Calculated properties

[r2SCAN meta-GGA] TaNi6Al (space group P6_3/mmc, #194): volume per atom = 11.4 Å3/atom
[r2SCAN meta-GGA] Sc5SnTe5 (space group C2/m, #12): volume per atom = 27.6 Å3/atom
[r2SCAN meta-GGA] ScCu3Al2 (space group P6_3/mmc, #194): volume per atom = 14.5 Å3/atom
[r2SCAN meta-GGA] LaAc4Pt4 (space group C2/m, #12): volume per atom = 32.6 Å3/atom
[r2SCANh] Bi2GeTe4 (space group R-3m, #166): volume per atom = 33.1 Å3/atom [expt.: volume 29.61 Å³/atom (diffraction)]
[r2SCAN meta-GGA] Nb2MoB2 (space group P4/mbm, #127): volume per atom = 12.2 Å3/atom
[r2SCAN meta-GGA] Sr5Ga6O14 (space group Cmc2_1, #36): volume per atom = 14.8 Å3/atom
[r2SCAN+rVV10] Y4CuTe3 (space group Cmmm, #65): volume per atom = 27.9 Å3/atom
[r2SCAN meta-GGA] YZnAsO (space group P4/nmm): volume per atom = 17.2 Å3/atom
[HSE06 hybrid DFT] Mg3GaN (space group Pm-3m, #221): volume per atom = 15.6 Å3/atom
[r2SCAN meta-GGA] Zr2Cr4Si5 (space group Ibam, #72), NM calculation: volume per atom = 13.6 Å3/atom [expt.: Zr2Cr4Si5 (Ibam): volume 13.99 Å³/atom (diffraction)]
[r2SCAN meta-GGA] LaPdZn11 (space group C2/m, #12): volume per atom = 15.9 Å3/atom
[r2SCAN+rVV10] Ag2ZnSiTe4 (space group I-42m): volume per atom = 29.4 Å3/atom
[HSE06 hybrid DFT] α-dimagnesium tricarbide: volume per atom = 12.5 Å3/atom
[r2SCAN+U+rVV10] NiUO4 (space group Imma): volume per atom = 11.9 Å3/atom
[rev-vdW-DF2] cadmium pertechnetate (CdTc2O8) (space group P-3m1, #164): volume per atom = 17.1 Å3/atom
[r2SCAN meta-GGA] neodymium scandium oxide (NdScO3) (space group Pnma, #62): volume per atom = 13.0 Å3/atom [expt.: volume 12.91 Å³/atom (diffraction)]
[HSE06 hybrid DFT] SnGe3O8 (space group Immm, #71): volume per atom = 10.0 Å3/atom
[r2SCAN meta-GGA] potassium tellurate(IV) (K2TeO3) (space group P-3, #147): volume per atom = 20.1 Å3/atom [expt.: volume 20.11 Å³/atom (diffraction)]
[r2SCAN+rVV10] Ho4OsGe (space group Pnma, #62): volume per atom = 24.0 Å3/atom
[r2SCAN meta-GGA] Sc5Ge4 (space group Cmce, #64): volume per atom = 20.0 Å3/atom
[r2SCAN meta-GGA] Cs2PbO3 (space group Cmcm, #63): volume per atom = 22.6 Å3/atom
[r2SCAN+rVV10] K2Hg7 (space group P-3m1): volume per atom = 28.0 Å3/atom
[r2SCAN+rVV10] MgHg2Cd2Te5 (space group Cm, #8): volume per atom = 34.4 Å3/atom